SevenNet-l3i5 (machine-learned potential) run on Ag2Au2SnGeO4 (space group C2), 1 + 1 superlattice finished: bulk modulus = 55 GPa
MACE-MPA-0 (machine-learned potential) run on Ni2AgPb (space group I4/mmm) finished: bulk modulus = 105 GPa
MACE-MPA-0 (machine-learned potential) run on CaPd2SnSi (space group I4mm) finished: bulk modulus = 79 GPa
MACE-MPA-0 (machine-learned potential) run on Co3Ru3Al5Ge (space group Cmm2), SL with (m, n) = (1, 1) finished: bulk modulus = 196 GPa
r2SCAN meta-GGA run on Cr4AlGa (space group P4/nmm), 2 + 2 superlattice finished: bulk modulus = 205 GPa
vdW-DF2 run on ZrTaV4 (space group F-43m), 1 + 1 superlattice finished: bulk modulus = 154 GPa
r2SCAN meta-GGA run on barium disilicide (space group P6/mmm) (remark: doubtful: differences from other cells or methods may come from unequal k-meshes, smearings or other settings) finished: bulk modulus = 55 GPa [lab value: BaSi2 (Pnma): bulk modulus = 27.94 GPa (powder, high-pressure X-ray diffraction)]
DFT (PBEsol) run on VMoNi4 (space group Pmmn), SL with (m, n) = (2, 2) finished: bulk modulus = 249 GPa
PET-OMat-S (machine-learned potential) run on RuCoCuGa (space group P4mm) finished: bulk modulus = 172 GPa
PET-MAD-S 1.6 (machine-learned potential) run on Ca2Sn4Se3S3 (space group P2/m), 1 + 1 superlattice finished: bulk modulus = 54 GPa
DFT (PBEsol) run on Cd2SeS (space group P3m1), SL with (m, n) = (2, 2) finished: bulk modulus = 56 GPa
PET-OMAD-S (machine-learned potential) run on LaAuIn3 (space group I4mm) finished: bulk modulus = 62 GPa
PET-OMat-S (machine-learned potential) run on YScAu2Cd2 (space group P4mm), SL with (m, n) = (2, 2) finished: bulk modulus = 78 GPa
PET-OMAD-S (machine-learned potential) run on K2AlInSb2 (space group Cm), SL with (m, n) = (1, 1) finished: bulk modulus = 22 GPa
SevenNet-l3i5 (machine-learned potential) run on MoWB4 (space group R-3m), SL with (m, n) = (2, 2) finished: bulk modulus = 329 GPa
DFT-LDA run on Cd4CoCu3 (space group P4/mmm) finished: bulk modulus = 132 GPa
DFT (PBEsol) run on CaCoAuGe2 (space group I-4m2) finished: bulk modulus = 95 GPa
DFT (PBEsol) run on Pt2Mo-type VNi2 (space group Immm) finished: bulk modulus = 238 GPa
GFN1-xTB (tight binding) run on wurtzite indium phosphide finished: bulk modulus = 68 GPa [lab value: InP (F-43m): bulk modulus = 71 GPa (from measured elastic constants)]
MACE-MPA-0 (machine-learned potential) run on KRbTiCl5 (space group Pmm2), SL with (m, n) = (2, 2) finished: bulk modulus = 15 GPa
SevenNet-0 (machine-learned potential) run on CoSnPb (space group P4/nbm), SL with (m, n) = (2, 2) finished: bulk modulus = 78 GPa
DFT (PBEsol) run on SiSe2 (space group I-42d) finished: bulk modulus = 23 GPa
SevenNet-l3i5 (machine-learned potential) run on Ge2HfZrO6 (space group Pm), SL with (m, n) = (1, 1) finished: bulk modulus = 104 GPa
PET-MAD-S 1.6 (machine-learned potential) run on TaNb2SiGe (space group Pmc21), SL with (m, n) = (4, 4) finished: bulk modulus = 171 GPa